Relaxed structures from a DFT study of InSb (F-43m) with Ca on 3.12% of the In sites (4.5×10²⁰ cm⁻³); periodic array of neutral dopants, at the undoped r2SCAN+rVV10 lattice

They can include metastable forms, forms that only their symmetry keeps from distorting, and reference structures, such as a clean host or a free molecule. Many lattices were held, and may come from another functional.

A doped cell (1 Ca, 31 In and 32 Sb atoms), relaxed in r2SCAN on the undoped crystal's lattice:
64
Lattice="13.0415 0 0 0 13.0415 0 0 0 13.0415" pbc="T T T"
In 3.273 3.29 0.021
In 9.752 9.768 0.021
Sb 8.155 1.637 1.618
Sb 4.903 4.92 1.629
Sb 11.404 4.887 1.618
Sb 8.122 8.138 1.629
Sb 1.622 8.168 1.622
Sb 4.873 11.419 1.622
Sb 1.71 1.721 1.71
Sb 11.321 11.332 1.71
In 6.519 3.262 3.244
In 3.249 6.534 3.249
In 9.78 6.523 3.244
In 6.507 9.792 3.249
In 3.277 0.034 3.277
In 0.021 3.29 3.273
In 13.007 9.764 3.277
In 9.752 13.02 3.273
Sb 4.903 1.647 4.903
Sb 11.407 1.634 4.87
Sb 1.629 4.92 4.903
Sb 8.143 4.898 4.876
Sb 11.394 8.138 4.903
Sb 4.884 8.157 4.884
Sb 1.622 11.419 4.873
Sb 8.122 11.413 4.903
In 6.511 0.007 6.511
In 13.035 0.006 6.513
In 3.244 3.262 6.519
In 9.778 3.263 6.497
In 6.516 6.526 6.516
In 13.034 6.53 6.511
In 3.249 9.792 6.507
In 9.78 9.797 6.519
Sb 8.113 1.654 8.113
Sb 4.876 4.898 8.143
Sb 11.387 4.928 8.113
Sb 1.629 8.138 8.122
Sb 8.143 8.165 8.143
Sb 4.903 11.413 8.122
Sb 1.618 1.637 8.155
Sb 11.404 11.423 8.155
In 9.738 0.04 9.738
In 13.001 3.303 9.738
In 6.497 3.263 9.778
In 3.244 6.523 9.78
In 9.778 6.544 9.778
In 0.021 9.768 9.752
In 6.519 9.797 9.78
In 3.273 13.02 9.752
Sb 11.294 1.747 11.294
Sb 1.71 11.332 11.321
Sb 4.87 1.634 11.407
Sb 1.618 4.887 11.404
Sb 8.113 4.928 11.387
Sb 4.903 8.138 11.394
Sb 11.407 8.171 11.407
Sb 8.155 11.423 11.404
In 6.513 0.006 13.035
Ca 13.014 0.028 13.014
In 9.738 3.303 13.001
In 6.511 6.53 13.034
In 13.035 6.528 13.035
In 3.277 9.764 13.007
